At the r2SCAN meta-GGA level, Cs2RbAlF6 (cesium rubidium aluminum fluoride) [Fm-3m, no. 225] shows a lattice parameter along the a axis of 9.032 Å, a D_calc of 4.437 g cm⁻³ and a mean nearest-neighbour distance of 2.189 Å. According to r2SCAN meta-GGA, CsNaPdH2 [I4mm] has a lattice parameter along the a axis of 3.939 Å, a c-axis lattice parameter of 14.50 Å, a D_calc of 3.904 g cm⁻³, a mean nearest-neighbour distance of 2.158 Å, a smallest first-neighbour distance of hydrogen of 1.662 Å and a longest H bond length in the first coordination shell of 1.683 Å. At the r2SCAN meta-GGA level, GeBiF5 [C2/c] shows a lattice parameter along the a axis of 8.764 Å, a unit-cell parameter b of 7.375 Å, a c-axis lattice parameter of 8.631 Å, a D_calc of 4.760 g cm⁻³, a mean nearest-neighbour distance of 2.060 Å and a ∠(a, c) of the conventional cell of 109.6 degrees. At the GGA-PBEsol level, Ti6O (titanium oxide) [P-31m, no. 162] shows a lattice parameter along the a axis of 5.052 Å, a c-axis lattice parameter of 4.691 Å, a D_calc of 4.857 g cm⁻³ and a mean nearest-neighbour distance of 2.070 Å. Experiment gives it a = 5.13, c = 4.74 Å (diffraction). At the r2SCAN meta-GGA level, YNi2SiAs [Fmm2] shows a lattice parameter along the a axis of 5.595 Å, a unit-cell parameter b of 5.606 Å, a c-axis lattice parameter of 9.710 Å, a D_calc of 6.745 g cm⁻³, a mean nearest-neighbour distance of 2.441 Å and an average bond length from As to its 5 closest atoms of 2.386 Å. According to r2SCAN meta-GGA, NiSi2 (nickel silicide) [Pnnm, no. 58] has a lattice parameter along the a axis of 5.534 Å, a unit-cell parameter b of 5.602 Å, a c-axis lattice parameter of 2.605 Å, a D_calc of 4.723 g cm⁻³ and a mean nearest-neighbour distance of 2.306 Å. Measurements on NiSi2 (Fm-3m) find a density of 4.8 g/cm³ (300 K). At the GGA-PBEsol level, Cs2AgCuTe2 [Amm2] shows a lattice parameter along the a axis of 11.18 Å, a unit-cell parameter b of 4.620 Å, a c-axis lattice parameter of 7.988 Å, a D_calc of 5.574 g cm⁻³, a mean nearest-neighbour distance of 3.058 Å and an average bond length from Cu to its 3 closest atoms of 2.665 Å. At the r2SCAN meta-GGA level, LaIrGe (lanthanum iridium germanide) [P63/mmc, no. 194] shows a lattice parameter along the a axis of 4.258 Å, a c-axis lattice parameter of 8.604 Å, a D_calc of 9.928 g cm⁻³ and a mean nearest-neighbour distance of 2.728 Å.